Computed values

Calculations on EuCd₂P₂ (space group P-3m1) with rVV10 yield an atomic volume of 23.6 Å³ per atom.

With LDA, we obtain for LuAu₂ (space group I4/mmm) an atomic volume of 18.7 Å³ per atom.

Calculations on LiNb3O8 (space group P21/c) with GGA-PBEsol yield an atomic volume of 11.4 Å³ per atom. As measured, it has a volume of 11.39 Å³/atom (diffraction).

With B3LYP, we obtain for chalcopyrite CuFeS₂ an atomic volume of 19.4 Å³ per atom. Experiment gives it a volume of 18.22 Å³/atom (diffraction).

With r2SCANh, we obtain for foordite (SnNb₂O₆) an atomic volume of 12.9 Å³ per atom. Measurements on SnNb2O6 (C2/c) find a volume of 12.87 Å³/atom (diffraction).

Calculations on antifluorite Rb₂O with BLYP yield an atomic volume of 28.5 Å³ per atom. When it is measured, the volume is 25.52 Å³/atom (diffraction).

Calculations on B20 CrSi with r2SCAN+D3 yield an atomic volume of 12.1 Å³ per atom. Experiment gives CrSi (P213) a volume of 12.33 Å³/atom (diffraction).

Calculations on K₂SiO₃ (space group P2₁/c) with HSE (remark: it relaxed far from the starting structure) yield an atomic volume of 17.3 Å³ per atom. Measurements on it find a volume of 16.80 Å³/atom (diffraction).